Calculated properties

Crystal, Space group, System, Method, Remark, Result, experimental value
CuFr2F6, Fm-3m, "neutral F self-interstitial (F_i), 36-atom cell", GGA-PBEsol, "doubtful: the cells may differ in a second way, such as a distortion that only some of them made, so their differences needn't come from the stated change", density of states within about 0.4 eV of the Fermi level 0.365 states/eV per atom, -
Mn10Ge3Si3, P-62m, "neutral Ge-on-Si antisite, 32-atom cell", HSE06 hybrid DFT, -, density of states within about 0.4 eV of the Fermi level 0.325 states/eV per atom; spin polarisation near the Fermi level -37.19 %; net spin moment of the cell 64.78 μB; largest spin moment on one atom 3.732 μB, -
PdPt2V, P4/mmm, "neutral Pd vacancy defect (Va_Pd), 32-atom cell", r2SCAN meta-GGA, -, density of states within about 0.4 eV of the Fermi level 0.865 states/eV per atom; spin polarisation near the Fermi level 58.34 %; net spin moment of the cell 10.15 μB; largest spin moment on one atom 1.843 μB, -
GaCuLaMg, F-43m, "Cd substitutional on Mg (CdMg), 1 in 8", r2SCAN+SOC, -, density of states within about 0.4 eV of the Fermi level 0.404 states/eV per atom, -
Al3Au8, R-3c, "Ge substitutional on Al (GeAl) (site 3 of 3), 1 in 12", r2SCAN+SOC, -, density of states within about 0.4 eV of the Fermi level 0.209 states/eV per atom, -
Ba5Ga2Al3Sn, P-6m2, "Tl substituting for Ga, 1 in 6", HSE06 hybrid DFT, -, density of states within about 0.4 eV of the Fermi level 0.348 states/eV per atom, -
MgAg6Al, P4/mmm, "neutral Ag-on-Al antisite, 32-atom cell", GAM, -, density of states within about 0.4 eV of the Fermi level 0.281 states/eV per atom, -
CsCl-type InPd, -, -, HSE06 hybrid DFT, -, density of states within about 0.4 eV of the Fermi level 0.295 states/eV per atom, -
MnV2Ti2, Fmmm, -, HSE06 hybrid DFT, -, density of states within about 0.4 eV of the Fermi level 0.658 states/eV per atom, -
Ni7Ti, Fm-3m, "neutral Ni vacancy defect (VNi) (next to 10 Ni and 2 Ti), 32-atom cell", r2SCAN+rVV10, -, density of states within about 0.4 eV of the Fermi level 0.954 states/eV per atom; spin polarisation near the Fermi level -60.76 %; net spin moment of the cell 11.92 μB; largest spin moment on one atom 0.981 μB, -
In8Cd, I4/mmm, -, GGA-PBEsol, -, density of states within about 0.4 eV of the Fermi level 0.425 states/eV per atom, -
Zn2Ni3Ba, P6/mmm, "neutral Ba vacancy defect (VBa), 36-atom cell", vdW-DF3-opt1, -, density of states within about 0.4 eV of the Fermi level 0.577 states/eV per atom, -
Ir3Si2, P-3m1, -, BEEF-vdW, -, density of states within about 0.4 eV of the Fermi level 0.214 states/eV per atom, -
FeLaCN, P4/nmm, "Co substitutional on Fe (CoFe), 1 in 8", r2SCAN+rVV10, -, density of states within about 0.4 eV of the Fermi level 0.343 states/eV per atom, -
TlRuSr2O6, C2/m, "La substitutional on Sr (LaSr), 1 in 6", GGA-PBEsol, not the ground state, density of states within about 0.4 eV of the Fermi level 0.229 states/eV per atom; spin polarisation near the Fermi level -69.41 %; net spin moment of the cell 8 μB; largest spin moment on one atom 1.486 μB, -
Zr3RuRh2, P-3m1, -, MS-PBEl, -, density of states within about 0.4 eV of the Fermi level 0.871 states/eV per atom, -
GaZnIr2, P4/mmm, -, GGA-PBEsol, -, density of states within about 0.4 eV of the Fermi level 0.301 states/eV per atom, -
Gd4Sb3, I-43d, "In substituting for Sb, 1 in 12", GGA-PBEsol, -, density of states within about 0.4 eV of the Fermi level 2.983 states/eV per atom; spin polarisation near the Fermi level -74.17 %; net spin moment of the cell 119.1 μB; largest spin moment on one atom 7.231 μB, -
D019 SnFe3, -, -, HSE06 hybrid DFT, -, density of states within about 0.4 eV of the Fermi level 0.336 states/eV per atom; spin polarisation near the Fermi level -33.15 %; largest spin moment on one atom 3.093 μB, "ordered moment = 2.2 μB (for Fe, saturation magnetisation)"
Zr5Si3, P-31m, "Sb substitutional on Si (SbSi), 1 in 18", r2SCAN meta-GGA, -, density of states within about 0.4 eV of the Fermi level 0.492 states/eV per atom, -
InSn2Sb3, I4/mmm, "Se substituting for Sb (next to 1 In and 5 Sn), 1 in 15", HSE06 hybrid DFT, doubtful, density of states within about 0.4 eV of the Fermi level 0.413 states/eV per atom, -
IrNb, P4/mmm, "Mo substitutional on Ir (MoIr), 1 in 16", r2SCAN+SOC, -, density of states within about 0.4 eV of the Fermi level 0.768 states/eV per atom, -
AlPd14V, P4/mmm, "neutral Pd vacancy defect (Va_Pd) (site 2 of 5), 32-atom cell", GGA-PBEsol, -, density of states within about 0.4 eV of the Fermi level 1.177 states/eV per atom; spin polarisation near the Fermi level 6.45 %; net spin moment of the cell 0.998 μB; largest spin moment on one atom 0.609 μB, -
Nb2HfN3, P-6m2, "H substitutional on N (HN) (site 1 of 3), 1 in 24", r2SCAN meta-GGA, -, density of states within about 0.4 eV of the Fermi level 0.294 states/eV per atom, -